Calculated properties

TiBe2Si in No. 166
functional: r2SCAN meta-GGA
cell volume per atom: 11.2 Å3/atom

SrAuIn3 in No. 107
functional: r2SCAN meta-GGA
cell volume per atom: 26.4 Å3/atom

Ba2SrI5Br in No. 6
functional: r2SCAN+rVV10
cell volume per atom: 39.0 Å3/atom

Li4UO5 in No. 87
functional: r2SCAN meta-GGA
cell volume per atom: 9.9 Å3/atom

zinc-blende cobalt monoselenide
functional: r2SCAN meta-GGA
cell volume per atom: 21.0 Å3/atom
measured: CoSe (P63/mmc): volume 15.12 Å³/atom (diffraction)

RbLiWO4 in No. 216
functional: r2SCANh
cell volume per atom: 21.0 Å3/atom

tungstia (WO3) in No. 14
functional: r2SCAN+D4
cell volume per atom: 13.0 Å3/atom
measured: WO3 (P4/nmm): volume 13.83 Å³/atom (diffraction)

KAlSeS in No. 33
functional: DFT (PBE)
cell volume per atom: 28.2 Å3/atom

strontium monotelluride (SrTe) in No. 194
functional: DFT (PBE)
cell volume per atom: 38.2 Å3/atom

NaBeAlF6 in P-31c
functional: r2SCAN meta-GGA
cell volume per atom: 10.5 Å3/atom

Ba3AsAt3 in No. 214
functional: r2SCAN meta-GGA
cell volume per atom: 48.8 Å3/atom

CsB2F7 in P1
functional: DFT (PBE)
cell volume per atom: 23.9 Å3/atom